Calculated properties

CaF2-type platinum dialuminide was studied in LDA, where its volume per atom equals 16.7 Å³ per atom. Measurements on it find a volume of 17.20 Å³/atom (diffraction).
Within PBEsol, ordered Sc0.5Al0.5N in P-4m2 (biaxially strained by +0.75% in the (100) plane) is found to have a volume per atom of 12.4 Å³ per atom.
ZrCoAs in F-43m was studied in r2SCAN, where its volume per atom equals 16.3 Å³ per atom.
Hf2Pd in I4/mmm was studied in PET-OMat-S (machine-learned potential), where its formation energy per atom equals -0.53 eV/atom.
Within PBEsol, WVN2 in P-6m2 is found to have a direction-averaged ρλ of 8.066 10⁻¹⁶ Ω m², a ρλ figure of merit for basal-plane transport of 8.618 10⁻¹⁶ Ω m², a ρλ along the c-axis of 7.151 10⁻¹⁶ Ω m², a Poisson's ratio (Hill) of 0.231, a longitudinal sound velocity vl (polycrystalline) of 7.732 km/s and a transverse acoustic velocity vT in polycrystalline form of 4.575 km/s.
Within PBEsol, tetragonal lead titanium oxide (biaxially strained by +1.6% in the (001) plane) is found to have a Debye temperature from elastic constants of 348.2 K. Experimentally, unstrained PbTiO3 (P4mm) has a Debye temperature of 337 K (polycrystal, calorimetric, specific heat).
A15 Zr3Au in Pm-3n was studied in r2SCAN, where its volume per atom equals 20.9 Å³ per atom. Experiment gives it a volume of 20.64 Å³/atom (diffraction).
MgGeN2 in R3m (-1.2% biaxial strain in the (0001) plane) was studied in PBEsol, where its arithmetic mean of the Voigt and Reuss shear moduli equals 70.78 GPa, its Young's modulus (Voigt–Reuss–Hill average) equals 183.5 GPa, its C11 equals 282.7 GPa, its C12 equals 105.0 GPa and its C13 equals 64.22 GPa.
Within PET-OMAD-S (machine-learned potential), RuSiO4 in I41md is found to have an arithmetic mean of the Voigt and Reuss shear moduli of 137.8 GPa, a Young's modulus (Voigt–Reuss–Hill average) of 354.1 GPa, a max. Γ phonon freq. (computed cell) of 841.9 cm-1, an E_mix (ref. SiO2 and RuO2, both P42/mnm) of 100.8 meV per atom, a Poisson's ratio (Hill) of 0.285 and a longitudinal sound velocity vl (polycrystalline) of 8.841 km/s.
Within GFN1-xTB (tight binding), CuAg3Br4 in Pm-3m is found to have a Debye temperature from elastic constants of 159.8 K.
Within HSE06, ordered Ga0.5Al0.5As in P3m1 is found to have a computed E_gap of 1.58 eV.
Within PBE, C11b TaNi2 is found to have an electronic DOS in a window of about ±0.2 eV centered on the Fermi energy of 0.446 states/eV per atom and a mean carrier speed at the Fermi energy of 4.119 10⁵ m/s.
Within PBEsol, hcp zinc metal in P63/mmc (biaxially strained by +1.5% in the (11-20) plane) is found to have an electronic DOS in a window of about ±0.2 eV centered on the Fermi energy of 0.199 states/eV per atom, a mean carrier speed at the Fermi energy of 14.34 10⁵ m/s, an orientationally averaged unscreened plasma frequency of 9.216 eV, a direction-averaged ρλ of 9.061 10⁻¹⁶ Ω m² and an average in-plane stress (σxx + σyy)/2 (tensile > 0) of 2.623 GPa. Measurements on unstrained Zn (P63/mmc) find a plasma energy of 10 eV.
Within revPBE, WNb in Pm-3m is found to have a formation energy per atom of -0.04 eV/atom.
AlB2P2As in I-4m2 (+1.5% strain applied along the [001] axis) was studied in PBEsol, where its volume per atom equals 15.1 Å³ per atom.
Within LDA, rock-salt HfN in Fm-3m (at 20 GPa) is found to have an electronic DOS in a window of about ±0.2 eV centered on the Fermi energy of 0.273 states/eV per atom, a mean carrier speed at the Fermi energy of 11.89 10⁵ m/s, an orientationally averaged unscreened plasma frequency of 9.910 eV and a direction-averaged ρλ of 6.156 10⁻¹⁶ Ω m². In experiments on HfN (Fm-3m), the plasma energy is 8.09 eV (film, 295 K, Drude-Lorentz fit to published optical spectra).